DFT results

Task: estimate the DFT-LDA result for PdInPb in Ima2.
Answer: volume 20.7 Å³ per atom

Q: What does GGA-PBEsol give for monoclinic CsCuCdSeS in C2/m, monoclinic?
A: The volume is 27.4 Å³ per atom.

Q: What does GGA-PBEsol give for monoclinic In2Al3GaN6 in Pm, monoclinic?
A: The volume is 12.1 Å³ per atom.

Q: What does PET-OMat-S (machine-learned potential) give for rutile-type iridium oxide?
A: The volume is 11.0 Å³ per atom.
When it is measured, the volume is 10.68 Å³/atom (diffraction).

Q: What does MACE-MPA-0 (machine-learned potential) give for MoMnFeGa in F-43m?
A: The volume is 13.1 Å³ per atom.

Q: What does OFR2 give for orthorhombic Hf2TiRu4Al in Pmmm, orthorhombic?
A: The volume is 15.2 Å³ per atom.

Task: estimate the MACE-MPA-0 (machine-learned potential) result for CuAgZnSnS4 in I-4.
Answer: volume 22.0 Å³ per atom

Q: What does rMS-RPBEl give for monoclinic CsCrTe2 in C2/m, monoclinic?
A: The volume is 33.8 Å³ per atom.

Task: estimate the r²SCAN result for TaTi3Cu6Ga2 in Cm.
Answer: volume 14.0 Å³ per atom

Task: estimate the HSE result for orthorhombic SrSbO2Cl in Cmcm, orthorhombic.
Answer: volume 18.9 Å³ per atom

Q: What does PET-OMAD-S (machine-learned potential) give for orthorhombic LaIrPd in Imma, orthorhombic?
A: The volume is 19.0 Å³ per atom.

Q: What does GGA-PBEsol give for monoclinic CdMg2S2Se in Cm, monoclinic?
A: The volume is 24.4 Å³ per atom.